How well do first-principles methods describe wurtzite CuCl (P63mc)?

Volume. Calculations give 19.17 Å³/atom with PBE+D4, 20 Å³/atom with GGA-PBE, 19.69 Å³/atom with SevenNet-l3i5 (machine-learned potential), 18.46 Å³/atom with PET-OMAD-S (machine-learned potential), 19.71 Å³/atom with PET-OMat-S (machine-learned potential), 18.85 Å³/atom with MACE-MPA-0+D3(BJ) (machine-learned potential), 19.22 Å³/atom with r2SCAN meta-GGA, 18.62 Å³/atom with PBEsol+U, 22.22 Å³/atom with vdW-DF, 18.01 Å³/atom with DFT-LDA, 18.57 Å³/atom with GGA-PBEsol, 20.25 Å³/atom with PW91, 19.13 Å³/atom with PET-MAD-S 1.6 (machine-learned potential) and 20.06 Å³/atom with MACE-MPA-0 (machine-learned potential). In the lab it is 21.25 Å³/atom (diffraction).

Lattice constant a. Calculations give 3.761 Å with r2SCAN meta-GGA, 3.82 Å with GGA-PBE, 3.753 Å with PBE+D3(BJ) and 3.72 Å with GGA-PBEsol. Measurements give 3.91 Å (wurtzite, 298 K).

Lattice constant c. Calculations give 6.196 Å with GGA-PBEsol, 6.277 Å with r2SCAN meta-GGA, 6.289 Å with PBE+D3(BJ) and 6.325 Å with GGA-PBE. In the lab it is 6.42 Å (wurtzite, high-temperature phase).